Computed values

r2SCAN predicts that tetragonal B<sub>2</sub>CLaRh<sub>2</sub> (No. 139) has a volume per atom of 13.0 A^3/atom.
r2SCAN+rVV10 predicts that BaSiN2 (Cmce) has a ρ of 5.33 g/cm³, a signed distance to the hull of all other phases (positive above) of -134 meV/atom and an E<sub>coh</sub> per atom of 5.61 eV per atom.
r2SCAN gives the (10-12) face of hexagonal Ga<sub>6</sub>La<sub>2</sub>Sr (No. 191) a work function of 3.70 eV.
HSE06 gives monoclinic GeNa<sub>2</sub>O<sub>4</sub>Zn (No. 7) a volume per atom of 13.4 A^3/atom. Measurements on GeNa2O4Zn (Pc) find a volume of 13.26 Å³/atom (diffraction).
Meep, on r2SCAN gives orthorhombic Mg<sub>3</sub>RhSn (No. 63) a dense-line contrast of the mask of 93.2 % and a two-pitch best-focus delta of the mask of 14.8 nm.
r2SCAN predicts that tetragonal Hg<sub>2</sub>In<sub>2</sub>Sr (No. 139) has a volume per atom of 27.3 A^3/atom.
r2SCAN gives hexagonal N<sub>2</sub>Sc<sub>3</sub>Si (No. 194) an intermediate-to-maximum principal plasma frequency ratio of 1, an α<sub>sol</sub> (flat surface) of 48 %, a luminous transmittance in daylight (10 nm film) of 37 %, a plasmonic figure of merit −ε′/ε″ at 532 nm of 0.049, a R at 532 nm of 46 % and a polarization-dependent reflectance difference (532 nm) of 18 points.
Boltzmann equation in r2SCAN+rVV10 gives orthorhombic Ga<sub>4</sub>NP<sub>3</sub> (No. 38) (remark: without scattering by electrons) a κ<sub>L</sub> anisotropy (max/min) at 300 K from the r²SCAN phonon BTE of 1.46, a worst-direction phonon thermal conductivity k<sub>ph</sub> at 300 K (Boltzmann transport, r2SCAN) of 17.61 W/m·K and an isotropically averaged lattice contribution to the thermal conductivity at 300 K (vdW-corrected r2SCAN) of 21.3 W/m·K.